DFT results

Calculations on Ti3Ta2Ru4Cu [P4mm] with DFT (PBEsol) yield a lattice constant a of 3.055 Å, a lattice constant c of 15.62 Å, a density of 11.09 g/cm³, a mean distance to the nearest neighbour of 2.642 Å, a shortest distance from Ru to its first shell of neighbours of 2.618 Å and a longest distance from Ru to its first shell of neighbours of 3.436 Å.
Experiment gives Ni5Ga3 (Cmmm) a = 6.72, b = 7.53, c = 3.77 Å (diffraction, on the paper's own axes). With DFT (PBEsol), we obtain for delta-Ni5Ga3 (-2% uniaxial strain along [001]) a lattice constant a of 6.751 Å, a lattice constant b of 7.444 Å, a lattice constant c of 3.621 Å, a density of 9.172 g/cm³, a mean distance to the nearest neighbour of 2.428 Å and a shortest distance from Ni to its first shell of neighbours of 2.376 Å.
With PBE+U, we obtain for PdCrAsO4 [C2/c] a lattice constant a of 7.578 Å, a lattice constant b of 7.458 Å, a lattice constant c of 16.84 Å and a β of the conventional cell of 90.70 °.
Measurements on Ba2NiWO6 (Fm-3m) find a = 8.064 Å (diffraction). Calculations on double perovskite Ba2NiWO6 with r2SCAN meta-GGA yield a lattice constant a of 8.078 Å, a density of 7.728 g/cm³ and a mean distance to the nearest neighbour of 2.137 Å.
With DFT (PBEsol), we obtain for Pt3TeSe3S2 [R3] a lattice constant a of 6.469 Å, a density of 9.294 g/cm³ and a mean distance to the nearest neighbour of 2.470 Å.
Calculations on In5P4As [R3m] with DFT-LDA yield a lattice constant a of 4.154 Å, a lattice constant c of 50.83 Å, a density of 5.070 g/cm³ and a mean distance to the nearest neighbour of 2.532 Å.
With DFT (PBEsol), we obtain for Li2GeWO6 [P4/m] a lattice constant a of 5.162 Å, a lattice constant c of 3.787 Å, a density of 6.028 g/cm³ and a mean distance to the nearest neighbour of 1.976 Å.
Experiment gives Al2S3 (P61) a = 6.491, c = 17.169 Å and a density of 2.32 g/cm³ (single crystal). With DFT (PBE), we obtain for hexagonal α-Al2S3 a lattice constant a of 6.625 Å, a lattice constant c of 17.32 Å, a density of 2.272 g/cm³ and a mean distance to the nearest neighbour of 2.267 Å.
Calculations on BaPbZr2O6 [Amm2] (-1.2% biaxial strain in the (001) plane) with DFT (PBEsol) yield a lattice constant a of 4.108 Å, a lattice constant b of 8.257 Å, a lattice constant c of 8.469 Å, a density of 7.202 g/cm³, a mean distance to the nearest neighbour of 2.160 Å and a shortest distance from O to its first shell of neighbours of 2.006 Å.
With rev-vdW-DF2, we obtain for Hf2TaSe6 [P-3m1] a lattice constant a of 3.649 Å, a lattice constant c of 18.53 Å, a density of 7.862 g/cm³, a mean distance to the nearest neighbour of 2.650 Å, a shortest distance from Ta to its first shell of neighbours of 2.638 Å and a longest distance from Ta to its first shell of neighbours of 2.638 Å.
With PBE+U, we obtain for MnTa2O7 [Cm] a lattice constant a of 20.21 Å, a lattice constant b of 3.871 Å, a lattice constant c of 11.89 Å and a β of the conventional cell of 120.4 °.
With DFT (PBEsol), we obtain for Al5InGa2P2As6 [Pm] a lattice constant a of 5.665 Å, a lattice constant b of 4.009 Å, a lattice constant c of 16.06 Å, a density of 4.101 g/cm³, a mean distance to the nearest neighbour of 2.427 Å and a β of the conventional cell of 90.08 °.
With DFT (PBEsol), we obtain for In6PNAs4 [Pmm2] a lattice constant a of 4.142 Å, a lattice constant b of 12.54 Å, a lattice constant c of 5.818 Å, a density of 5.678 g/cm³ and a mean distance to the nearest neighbour of 2.450 Å.
In experiments on unstrained PbNb0.5Fe0.5O3 (alloy, rhombohedral perovskite, R3m), the density is 8.47 g/cm³ (ceramic, 298 K, X-ray density, X-ray diffraction). Calculations on Pb2FeNbO6 [P4/mmm] (+1% uniaxial strain along [001]) with DFT (PBE) (remark: not the ground state) yield a lattice constant a of 3.978 Å, a lattice constant c of 8.285 Å, a density of 8.349 g/cm³, a mean distance to the nearest neighbour of 2.131 Å, a shortest distance from Fe to its first shell of neighbours of 1.989 Å and a longest distance from Fe to its first shell of neighbours of 2.142 Å.
When W0.50Ta0.50Se2 (alloy, CdCl2 type, R-3m) is measured, the density is 8.999 g/cm³ (powder, X-ray density). With PBE+D3(BJ), we obtain for TaWSe4 [P-3m1] a lattice constant a of 3.353 Å, a lattice constant c of 25.42 Å, a density of 9.133 g/cm³, a mean distance to the nearest neighbour of 2.565 Å, a shortest distance from W to its first shell of neighbours of 2.549 Å and a longest distance from W to its first shell of neighbours of 2.550 Å.
In the lab, Sr3Ir2O7 (Ccce) shows a = 5.522 Å (diffraction, on the paper's own axes). With r2SCAN meta-GGA, we obtain for bilayer iridate Sr3Ir2O7 [Ccce] (+1% uniaxial strain along [100]) a lattice constant a of 5.557 Å, a lattice constant b of 20.91 Å, a lattice constant c of 5.476 Å, a density of 7.925 g/cm³, a mean distance to the nearest neighbour of 2.119 Å and a shortest distance from O to its first shell of neighbours of 2.002 Å.
With DFT (PBEsol), we obtain for Ta4CN [P31m] (-1% biaxial strain in the (0001) plane) a lattice constant a of 5.259 Å, a lattice constant c of 9.882 Å, a density of 15.78 g/cm³, a mean distance to the nearest neighbour of 2.142 Å, a shortest distance from N to its first shell of neighbours of 2.131 Å and a longest distance from N to its first shell of neighbours of 2.155 Å.
Experimentally, LaC2 (C11 type, tetragonal, I4/mmm) at ambient pressure has a density of 5.3 g/cm³. Experimentally, LaC2 (I4/mmm) at ambient pressure has a = 3.934, c = 6.572 Å (diffraction). With DFT (PBE), we obtain for tetragonal LaC2 (at 6 GPa) a lattice constant a of 3.858 Å, a lattice constant c of 6.491 Å, a density of 5.601 g/cm³, a mean distance to the nearest neighbour of 1.729 Å, a shortest distance from C to its first shell of neighbours of 1.294 Å and a longest distance from C to its first shell of neighbours of 1.294 Å.
Calculations on Ti3MoSi4 [Pmmm] with DFT (PBEsol) yield a lattice constant a of 3.492 Å, a lattice constant b of 4.308 Å, a lattice constant c of 7.513 Å, a density of 5.171 g/cm³, a mean distance to the nearest neighbour of 2.561 Å and a shortest distance from Si to its first shell of neighbours of 2.555 Å.
Calculations on InHgB2C2 [P-3m1] with rVV10 yield a lattice constant a of 2.832 Å, a lattice constant c of 11.48 Å, a density of 7.520 g/cm³ and a mean distance to the nearest neighbour of 2.034 Å.
Calculations on CrReO6 [P4/mmm] with DFT (PBE) yield a lattice constant a of 3.707 Å, a lattice constant c of 7.404 Å, a density of 5.453 g/cm³, a mean distance to the nearest neighbour of 1.848 Å, a shortest distance from Cr to its first shell of neighbours of 1.854 Å and a longest distance from Cr to its first shell of neighbours of 1.864 Å.
With rev-vdW-DF2, we obtain for GeTiSSe3 [P3m1] (at 3 GPa) a lattice constant a of 3.502 Å, a lattice constant c of 11.36 Å, a density of 5.357 g/cm³, a mean distance to the nearest neighbour of 2.504 Å and a mean distance from the Ge site to its 6 nearest neighbours of 2.541 Å.
In experiments on InGeSbTe4 (trigonal), the density is 6.4722 g/cm³ (X-ray density from lattice parameters). Calculations on InGeSbTe4 [I-4m2] with DFT (PBEsol) yield a lattice constant a of 5.985 Å, a lattice constant c of 11.76 Å, a density of 6.463 g/cm³, a mean distance to the nearest neighbour of 2.952 Å, a shortest distance from Sb to its first shell of neighbours of 2.992 Å and a longest distance from Sb to its first shell of neighbours of 3.014 Å.
With DFT (PBEsol), we obtain for Zr4WC5 [R-3m] (+1.5% uniaxial strain along [0001]) a lattice constant a of 3.238 Å, a lattice constant c of 40.44 Å, a density of 8.262 g/cm³, a mean distance to the nearest neighbour of 2.287 Å, a shortest distance from W to its first shell of neighbours of 2.217 Å and a longest distance from W to its first shell of neighbours of 2.217 Å.
Calculations on Mo3CrN4 [C2/m] (+0.5% uniaxial strain along [0001]) with DFT (PBEsol) yield a lattice constant a of 4.853 Å, a lattice constant b of 2.798 Å, a lattice constant c of 11.05 Å, a density of 8.764 g/cm³, a mean distance to the nearest neighbour of 2.110 Å and a shortest distance from Mo to its first shell of neighbours of 2.155 Å.
Calculations on ZrTi3Si4 [P21/m] (+1.5% uniaxial strain along [010]) with r2SCAN meta-GGA yield a lattice constant a of 6.607 Å, a lattice constant b of 3.731 Å, a lattice constant c of 10.15 Å, a density of 4.607 g/cm³, a mean distance to the nearest neighbour of 2.515 Å and a shortest distance from Zr to its first shell of neighbours of 2.645 Å.
Calculations on RbKAu2 [Fm-3m] (at 2 GPa) with DFT (PBEsol) yield a lattice constant a of 7.671 Å, a density of 7.629 g/cm³, a mean distance to the nearest neighbour of 3.322 Å, a shortest distance from K to its first shell of neighbours of 3.322 Å, a longest distance from K to its first shell of neighbours of 3.322 Å and a change in volume of -8.655 %.
Calculations on Sc2GaAlO6 [R3] with DFT (PBE) yield a lattice constant a of 5.147 Å, a lattice constant c of 13.89 Å, a density of 4.417 g/cm³ and a mean distance to the nearest neighbour of 1.963 Å.
Experiment gives AuGa2 (Fm-3m) a = 6.075 Å (fluorite type). Calculations on fluorite-type AuGa2 with DFT (PBEsol) yield a lattice constant a of 6.100 Å, a density of 9.843 g/cm³ and a mean distance to the nearest neighbour of 2.641 Å.
With PBE+U, we obtain for Cs2RbCrO3 [P21/c] a lattice constant a of 7.714 Å, a lattice constant b of 7.256 Å, a lattice constant c of 11.79 Å and a β of the conventional cell of 95.10 °.
With DFT (PBEsol), we obtain for HfCoNiSi2 [I-4m2] a lattice constant a of 3.691 Å, a lattice constant c of 9.673 Å, a density of 8.879 g/cm³, a mean distance to the nearest neighbour of 2.362 Å, a shortest distance from Co to its first shell of neighbours of 2.240 Å and a longest distance from Co to its first shell of neighbours of 2.240 Å.
Calculations on ZrPt3Se8 [P2/m] (-0.8% biaxial strain in the (001) plane) with PBE+D3(BJ) yield a lattice constant a of 6.321 Å, a lattice constant b of 3.722 Å, a lattice constant c of 10.85 Å, a density of 8.511 g/cm³, a mean distance to the nearest neighbour of 2.548 Å and a shortest distance from Zr to its first shell of neighbours of 2.681 Å.